Calculated properties

mBEEF run on KScSe2 (R3m) finished: calculated minimum direct band gap = 2.565 eV
HISS run on Pd4Au5(110) (I4/mmm, No. 139), 12.0 Å thick film (remark: doubtful: it includes the strain energy of another functional's geometry) finished: surface energy γ = 1.22 J/m²
r2SCAN run on ordered NbW0.8Mo0.2(101) (P4/mmm, No. 123), 12.6 Å thick film finished: nearest-neighbor distance averaged over all atoms = 2.704 Å, film thickness measured between the outermost atomic centers = 11.68 Å, shortest interatomic distance = 2.571 Å
MACE-MPA-0 (machine-learned potential) run on Sn2HgBi2 (P4/mbm), (100) surface, 8.6 Å film finished: surface energy γ = 0.21 J/m²
PBEsol run on Ba2SrAlO (P4/mmm, No. 123) (remark: doubtful: the cell and its end members may not have kept one structure) finished: mixing energy relative to Ba3AlO and Sr3AlO in the Pm-3m structure = 2.535 meV per atom
BLYP run on Y2P2TeSe (P-1) (remark: doubtful: it includes the strain energy of another functional's geometry) finished: mixing energy relative to YPSe and YPTe in the P21/m structure = 27.52 meV per atom
PBEsol run on AlB2 (P6/mmm), (11-20) surface, 6.0 Å film finished: vacuum work function = 4.92 eV
r2SCAN run on Ru4Pt(10-10) (P63/mmc, No. 194), 7.0 Å thick film finished: vacuum work function = 5.01 eV
HSE06 run on Ag2HgGeS3Se (Cm), (010) surface, 4.0 Å film finished: nearest-neighbor distance averaged over all atoms = 2.272 Å, film thickness measured between the outermost atomic centers = 3.909 Å, shortest interatomic distance = 2.122 Å
HSE06 run on CuBS2 (I-42d, No. 122), indium on the copper site (InCu), 1-in-10 replacement finished: calculated widest band gap in the vicinity of the Fermi level = 1.542 eV, calculated electronic gap between occupied and empty levels = 0.742 eV; vs observed: CuBS2 (I-42d): optical gap 3.61 eV (at an unstated temperature, by diffuse reflectance, on a powder)
SG4 run on ordered NbAs0.5P0.5 (C2, No. 5), carbon on the phosphorus site (CP) (site 2 of 2), 1-in-9 replacement (remark: doubtful: it includes the strain energy of another functional's geometry) finished: energy of substitution = 2.93 eV
PBEsol run on ordered Pb2BiI0.25Br0.75 (R-3m, No. 166) finished: E_f = -0.31 eV/atom
r2SCAN+rVV10 run on ordered GaSe0.75S0.25 (C2/m, No. 12), neutral selenium on the sulfur site (SeS), 32-atom cell, chemical potentials of the pure elements finished: ΔEf = 0.28 eV
HISS run on HfPd2In (P4/mmm, No. 123), neutral hafnium on the indium site (HfIn), 32-atom simulation cell finished: N(E) within ~0.4 eV of EF = 0.324 states/eV per atom
r2SCAN+rVV10 run on PdSiS3 (C2/m, No. 12), antimony on the palladium site (SbPd), 1-in-6 replacement finished: lattice parameter a = 13.90 Å, cell parameter along the b axis = 3.426 Å, unit cell dimension c = 9.131 Å, mean dopant–neighbour distance over the 4 closest atoms = 2.611 Å, relative variation of the volume per atom = 1.616 %
v2-sregTM run on IrAl3(100) (P42/mnm, No. 136), 6.5 Å thick film finished: vacuum work function = 4.45 eV
HSE06 run on AgPS (Pnma), (100) surface, 17.7 Å film finished: ionization potential = 4.97 eV
HSE12s run on NbRhCoGa (I-4m2) finished: N(E) within ~0.4 eV of EF = 0.129 states/eV per atom
EAM (force field) run on Ni8Cu3 (C2/m, No. 12) (remark: without LO-TO splitting) finished: maximum zone-center phonon frequency (no LO-TO splitting) = 285 cm-1
PBEsol run on In3FeIr4O14 (R-3m) (remark: doubtful) finished: volume per atom = 11.1 A^3/atom
HSE06 run on ordered Ca3Sn0.25Si0.75O (Pm, No. 6) (remark: doubtful: it includes the strain energy of another functional's geometry) finished: mixing energy relative to Ca3SiO and Ca3SnO in the Pnma structure = 7.736 meV per atom
PET-MAD-S 1.6 (machine-learned potential) run on ordered Cd0.6Zn0.4Te0.6Se0.4 (Cm, No. 8) finished: S-wave velocity of the polycrystalline material = 1.753 km s⁻¹, ΘD (elastic) = 188.8 K
optB88-vdW run on BaAgSbSe3(010) (P21/m, No. 11), 4.2 Å thick film finished: calculated band gap = 1.66 eV
HSE06 run on Sb2OS2(100) (Cmc21, No. 36), 5.8 Å thick film (remark: doubtful: the cells may differ in a second way, such as a distortion that only some of them made, so their differences needn't come from the stated change) finished: ionization potential = 5.62 eV